Calculated properties

- Ba2AsTaO6 (#225): PBEsol mean electron mass 0.67 electron masses
- C24F16N2 (#14): HSE06+D3(BJ) mean electron mass 6.76 electron masses
- PrBiSe3 (Cmcm): PBEsol energy of formation -1.08 eV per atom
- ScAl2Ga2N5 (#119), biaxially strained by +0.5% in the (001) plane: HSE06 lattice constant a 3.208 Å, lattice constant c 22.54 Å, density 4.417 g/cm³, mean distance to the nearest neighbour 1.940 Å, shortest distance from Sc to its first shell of neighbours 2.070 Å, longest distance from Sc to its first shell of neighbours 2.070 Å
- CO2 (P42/mnm): HSE06 calculated band gap 8.43 eV
- Eu2STe (#26): SevenNet-l3i5 (machine-learned potential) bulk modulus 31 GPa
- PbHg2S2Se (#5), keeping the CdHg2S2Se lattice: rev-vdW-DF2 (remark: doubtful) mean electron mass 0.28 electron masses
- Ba2CuFeO3S (#129): LDA density of states within about 0.4 eV of the Fermi level 0.408 states/eV per atom, spin polarisation near the Fermi level -62.42 %, largest spin moment on one atom 3.476 μB
- MoCo3Si5 (#156): PET-OMat-S (machine-learned potential) lowest optical phonon at the zone centre (negative if imaginary) 107.0 cm⁻¹
- BiAsOS2 (#129): HSE06+D3(BJ) calculated band gap 0.78 eV
- TiNb4 (#87): PET-MAD-S 1.6 (machine-learned potential) bulk modulus 120 GPa
- C7H6As2 (#4): r²SCAN+rVV10 (remark: doubtful) hole mass (harmonic mean over directions) 2.745 m_e
- LaPdPb (#187): PET-OMAD-S (machine-learned potential) (remark: without LO-TO splitting) top optical phonon 141 cm⁻¹
- CsKMgPb (P21/m): SCAN energy of formation -0.26 eV per atom
- Ti2ZnGa3 (Cmmm), -1% uniaxial strain along [100]: HISS density of states within about 0.2 eV of the Fermi level 0.270 states/eV per atom
- Ta3Ir4Ag (#123): LDA density of states within about 0.2 eV of the Fermi level 0.763 states/eV per atom
- Fe7V6 (#166): PET-OMat-S (machine-learned potential) volume 12.0 Å³ per atom
- SbSeBr (#186): rev-vdW-DF2 bulk modulus 24 GPa
- TiZnMg2 (#123): SevenNet-l3i5 (machine-learned potential) lowest optical phonon at the zone centre (negative if imaginary) 142.5 cm⁻¹
- Sn4SeS3 (Cm), Cm order with 50% unlike pairs: GW (G₀W₀@HSE06) calculated band gap 0.70 eV [expt.: SnS0.75Se0.25 (alloy, orthorhombic, Pnma): smallest direct gap = 1.2 eV (film, UV-Vis transmission)]
- Nb2CrRu (Fm-3m): rSCAN volume 15.3 Å³ per atom
- Ga2Al2P3Sb (#8): r2SCAN longitudinal speed of sound in a polycrystal 6.111 km/s, transverse speed of sound in a polycrystal 3.546 km/s, elastic Debye temperature 415.9 K
- CrNbF6 (#123), ferromagnetically ordered: mBEEF energy of formation -2.97 eV per atom
- Co6NiSn2Si2 (P3m1), on the lattice of Co6NiGe2Si2: mBEEF net moment 0.46 μB per atom
- Sr3MgFe2O9 (#164): PBEsol+DMFT largest lasting moment of a d shell in the paramagnet 2.867 μB, largest instantaneous moment of a d shell 3.135 μB
- Nb2TaSiGe5 (#5): PBEsol density of states within about 0.2 eV of the Fermi level 0.387 states/eV per atom
- AgY3As2Te2 (#115): r2SCAN volume 31.8 Å³ per atom
- Bi2S3 (#56), biaxially strained by +2.4% in the (001) plane: PBEsol (remark: doubtful) mean electron mass 0.29 electron masses [expt.: Bi2S3 (Pnma): electron mass = 0.76 m_e (polycrystal, 3.4e+19 carriers per cm³, 295 K)]
- Ga7AlTe3Se5 (#156), at a pressure of 4 GPa: r²SCAN+D3(BJ) volume 24.2 Å³ per atom
- Cs2Fe3SnF12 (R-3m): PBE+U volume 18.1 Å³ per atom
- Hg2MgO3 (Cmc21): r2SCAN (remark: without LO-TO splitting) top optical phonon 574 cm⁻¹
- Co6IrPt (P4/mmm): SevenNet-l3i5 (machine-learned potential) energy of formation 0.00 eV per atom